DFT-PBEsol gives CeNi2Ge2 [I4/mmm, #139] a reflectance at 589 nm of 44.96 %, a real part of the complex refractive index at 589 nm of 2.337, a 589 nm extinction coefficient of 2.418, a real part of the complex refractive index at 193 nm of 1.813 and a 193 nm extinction coefficient of 2.345.

DFT-HSE06 gives Nb2RuCo3(10-10) surface [P6_3/mmc, #194] (t_film = 12.4 Å) a calculated bandgap of 0.0 eV.

DFT-r2SCAN gives RuCo4Al2Si3 [Amm2, #38] a calculated bandgap of 0.0 eV.

DFT-r2SCAN predicts that Sr2Bi2O5 [Pnma, #62] has a lattice parameter a of 14.38 angstrom, a lattice parameter b of 6.199 angstrom, a lattice parameter c of 7.677 angstrom, a ρ of 6.536 g/cm³, a mean NN distance of 2.170 angstrom and a mean Sr–neighbor distance (6 nearest neighbors) of 2.570 angstrom. Experiment gives Sr2Bi2O5 (Pnma) a = 14.307 Å (powder XRD, on the paper's own axes). Experiment gives Sr2Bi2O5 (phase not stated) a density of 6.628 g/cm³ (from XRD lattice parameters).

HSE12 predicts that Rh5Ni(110) surface [P4/mmm, #123] (t_film = 7.5 Å) (remark: doubtful: it includes the strain energy of another functional's geometry) has a surface energy of 2.8 J m-2.

DFT-PBEsol predicts that neutral antisite magnesium on the copper sublattice in Mg4AuCu [I422, #97] (48-atom supercell) has a mean density of states in a window of roughly ±0.4 eV centred on EF of 0.352 states/eV per atom.

DFT-PBEsol predicts that NbRuRhAl(110) surface [P4mm, #99] (t_film = 8.5 Å) has a surface energy of 2.3 J m-2.

r²SCAN+rVV10 gives a sheet of CdGeBr4 [C2/m] (2 layers) a cleavage energy Ecl of 0.2 J m-2.